DFT results

formula; symmetry; case; method; remark; result; experiment
WNiAl3; #107; -; rev-vdW-DF2; -; density of states within about 0.2 eV of the Fermi level 0.636 states/eV per atom; -
zirconium(IV) selenide; #164; -; HSE06; doubtful: the step to a band edge, which was taken from another method's bands, may not hold here; theoretical smallest direct gap 1.663 eV; smallest direct gap = 1.61 eV
nickel; -; -; PBE; -; "density of states at the Fermi level 1.690 states/eV per atom; mean Fermi velocity 2.962 10⁵ m/s; spin polarisation near the Fermi level -79.21 %; largest spin moment on one atom 0.673 μB"; ordered moment = 0.6 μB (for Ni, reduced to saturation at 0 K)
wurtzite indium monoantimonide; #186; (11-20) in-plane biaxial strain of +1%; revPBE+D3(BJ); -; volume 35 Å³ per atom; unstrained InSb (F-43m): volume = 33.85 Å³/atom (diffraction)